Simulation summary

| formula | symmetry | system | lab value | theory | result |
|---|---|---|---|---|---|
| trigonal MgHg5S3Se3 | No. 156 | - | - | r²SCAN | density 6.904 g/cm³; mean distance to the nearest neighbour 2.579 Å; lattice constant a 4.256 Å; lattice constant c 20.86 Å; mean distance from the Hg site to its 4 nearest neighbours 2.623 Å |
| tetragonal Ga4NP2Sb | No. 115 | - | - | r²SCAN | density 5.072 g/cm³; mean distance to the nearest neighbour 2.286 Å; lattice constant a 3.830 Å; lattice constant c 10.63 Å; mean distance from the Ga site to its 4 nearest neighbours 2.342 Å |
| CuPbH3 | Pm-3m | - | - | GGA-PBEsol | density 8.930 g/cm³; mean distance to the nearest neighbour 2.007 Å; lattice constant a 3.706 Å; mean distance from the Pb site to its 12 nearest neighbours 2.621 Å |
| Ag2Al3 | P-3m1 | - | - | GGA-PBE | density 5.404 g/cm³; mean distance to the nearest neighbour 2.615 Å; lattice constant a 4.393 Å; lattice constant c 5.455 Å; mean distance from the Al site to its first shell of neighbours 2.878 Å |
| tetragonal WO3 | No. 129 | - | a = 5.25, c = 3.915 Å (tetragonal, above 700 °C); WO3 (P21/c): density = 7.16 g/cm³ (crystalline, approximate) | GGA-PBEsol | density 6.907 g/cm³; mean distance to the nearest neighbour 1.837 Å; lattice constant a 5.338 Å; lattice constant c 3.913 Å; shortest distance from W to another atom 1.772 Å |
| SnGe2TiO8 | Cmm2 | - | - | GGA-PBEsol | density 5.879 g/cm³; mean distance to the nearest neighbour 1.914 Å; lattice constant a 6.412 Å; lattice constant b 6.456 Å; lattice constant c 6.002 Å; mean distance from the Ti site to its 6 nearest neighbours 1.960 Å |
| orthorhombic Pt2GeSi | No. 31 | - | - | GGA-PBE | density 12.65 g/cm³; mean distance to the nearest neighbour 2.480 Å; lattice constant a 3.665 Å; lattice constant b 5.805 Å; lattice constant c 6.058 Å; mean distance from the Pt site to its 10 nearest neighbours 2.738 Å |
| NaCl-type NaH | - | -1.5% equibiaxial strain in (001) | unstrained NaH (rock-salt, Fm-3m): density = 1.4 g/cm³ | GGA-PBEsol | density 1.479 g/cm³; mean distance to the nearest neighbour 2.361 Å; shortest distance from Na to its first shell of neighbours 2.361 Å; longest distance from Na to its first shell of neighbours 2.416 Å; strain normal to the (001) plane 0.790 % |
| tetragonal CsLiTa2O6 | No. 123 | - | - | GGA-PBEsol | density 7.667 g/cm³; mean distance to the nearest neighbour 2.169 Å; lattice constant a 5.686 Å; lattice constant c 4.004 Å; mean distance from the Cs site to its 12 nearest neighbours 2.871 Å |
| SnSe2 | I-42d | - | SnSe2 (trigonal, P-3m1): density = 6.01 g/cm³ | GGA-PBE | density 4.466 g/cm³; mean distance to the nearest neighbour 2.573 Å; lattice constant a 6.271 Å; lattice constant c 10.46 Å; mean distance from the Sn site to its 4 nearest neighbours 2.573 Å |
| monoclinic HgCdSeTe | No. 6 | - | - | r²SCAN | density 6.681 g/cm³; mean distance to the nearest neighbour 2.722 Å |
| V3ReS6Se2 | P3m1 | - | - | PBE+D3(BJ) | density 5.632 g/cm³; mean distance to the nearest neighbour 2.375 Å; lattice constant a 3.163 Å; lattice constant c 23.46 Å; mean distance from the V site to its 6 nearest neighbours 2.365 Å |
| hexagonal VWC2 | No. 187 | - | - | GGA-PBEsol | density 9.604 g/cm³; mean distance to the nearest neighbour 2.034 Å; lattice constant a 3.524 Å; lattice constant c 4.161 Å; mean distance from the V site to its 4 nearest neighbours 2.046 Å |
| trigonal Bi5GaSe4Te5 | No. 156 | - | - | r2SCAN+D3(BJ) | density 7.412 g/cm³; mean distance to the nearest neighbour 2.945 Å; lattice constant a 4.222 Å; lattice constant c 30.02 Å; mean distance from the Ga site to its 6 nearest neighbours 2.844 Å |
| Ga6P3As2Sb | P1 | - | - | r²SCAN | density 4.846 g/cm³; mean distance to the nearest neighbour 2.399 Å; lattice constant a 3.984 Å; lattice constant b 6.904 Å; lattice constant c 10.53 Å; mean distance from the Ga site to its 4 nearest neighbours 2.442 Å |
| Heusler VFe2Al | - | - | a = 5.76 Å | GGA-PBEsol | density 7.022 g/cm³; mean distance to the nearest neighbour 2.442 Å; lattice constant a 5.640 Å; mean distance from the Fe site to its 8 nearest neighbours 2.442 Å |